Formula & Symmetry & Case & Method & Remark & Result & observed \\
\hline
Bi$_3$Cd$_2$MnS$_6$ & C2/m, monoclinic & at the lattice parameters of MnCo$_2$Bi$_3$S$_6$ & DFT-PBEsol & - & magnetization M 0.24 Bohr magnetons per atom & - \\
Si$_6$V$_2$W & C222, orthorhombic & +1% uniaxial deformation along [001] & r2SCAN+SOC & - & volume 12.9 Å³/atom & - \\
Ca$_2$O$_5$Ti$_2$ & P4/mmm, tetragonal & at the lattice parameters of Sr$_2$Ti$_2$O$_5$ & SevenNet-l3i5 (machine-learned potential) & - & K$_0$ 87 GPa & - \\
NbNi & Pmma, orthorhombic & - & DFT-r2SCAN & - & volume 14.0 Å³/atom & - \\
ordered In$_{0.4}$Ga$_{0.6}$As & Imm2, orthorhombic & - & SG4 & - & ΔE$_f$ -0.21 eV/atom & - \\
GdSn$_3$ & P4/mmm, tetragonal & - & DFT-HSE06 & - & calculated energy band gap 0.00 eV & - \\
LaPbZn & P6$_3$mc, hexagonal & - & MN12-SX & - & calculated energy band gap 0.00 eV & - \\
C$_7$Si$_2$Ti$_2$W$_3$ & R3m, rhombohedral & - & PET-OMAD-S (machine-learned potential) & - & volume 12.1 Å³/atom & - \\
Rh3CoCu6Al2 & Cm & - & DFT-PBEsol & - & ΔE$_f$ -0.21 eV/atom & - \\
In$_2$Ni$_2$Pd & P3m1, trigonal & - & PBEsol+DMFT & - & calculated energy band gap 0.00 eV & - \\
Au$_5$Li & P2/m, monoclinic & - & DFT-r2SCAN & - & N(E) within ~0.2 eV of E$_F$ 0.246 states/eV per atom & - \\
Cs$_2$HgNa$_2$Sb$_2$ & R$\bar{3}$m, rhombohedral & - & DFT-PBEsol & - & ΔE$_f$ -0.35 eV/atom & - \\
In$_2$SSe$_2$ & R3m, rhombohedral & - & r2SCAN+rVV10 & - & calculated energy band gap 0.47 eV & - \\
C$_{14}$H$_{12}$N$_2$O$_4$ & P$\bar{1}$, triclinic & under 1.5 GPa & HSE06+D3(BJ) & doubtful: the cell's symmetry or starting geometry may have kept it from a lower structure & calculated energy band gap 3.81 eV & - \\
CuAlS$_2$ (copper aluminum disulfide) & P6$_3$/mmc, hexagonal & - & PET-OMAD-S (machine-learned potential) & - & volume 18.2 Å³/atom & CuAlS2 (I-42d): volume = 18.38 Å³/atom (diffraction) \\
Ca2TaN3 & C2/m & - & DFT-r2SCAN & - & density ρ 6.530 g cm⁻³; mean nearest-neighbour (NN) spacing 2.214 Å; lattice parameter along the a axis 5.672 Å; b lattice parameter 9.818 Å; c 5.859 Å; β angle of the conventional unit cell 109.1 ° & - \\